| formula | symmetry | case | functional | result | measured |
|---|---|---|---|---|---|
| W2S3Se | Cm | - | PBE+D3(BJ) | a 12.43 Å; lattice constant b 3.189 Å; lattice constant c 5.517 Å; ρ 8.331 g/cm^3; avg. NN distance rNN 2.427 Å; β (conventional cell) 98.40 degrees | - |
| chromium difluoride | P2_1/c | +2.25% [100] uniaxial strain | r2SCAN meta-GGA | a 3.625 Å; lattice constant b 4.645 Å; lattice constant c 5.528 Å; ρ 3.820 g/cm^3; avg. NN distance rNN 1.978 Å; shortest F–neighbor distance in the first coordination shell 1.978 Å | CrF2 (P21/c): a = 3.505 Å (diffraction cell quoted from ICSD 31827, on the paper's own axes); unstrained CrF2 (P21/c): density 3.79 g/cm³ (298 K) |
| titanium molybdenum sulfide (TiMoS3) | P2_1/m | -2.25% isotropic strain within the (001) plane | r2SCAN meta-GGA | a 5.999 Å; lattice constant b 3.212 Å; lattice constant c 8.840 Å; ρ 4.848 g/cm^3; avg. NN distance rNN 2.381 Å; shortest Mo–neighbor distance in the first coordination shell 2.336 Å | - |
| ZrW3TiC5 | R3m | +1.2% biaxial strain in the (0001) plane | DFT (PBEsol) | a 3.151 Å; lattice constant c 37.59 Å; ρ 11.56 g/cm^3; avg. NN distance rNN 2.188 Å; shortest Zr–neighbor distance in the first coordination shell 2.277 Å; d_max from Zr to its first coordination shell 2.319 Å | - |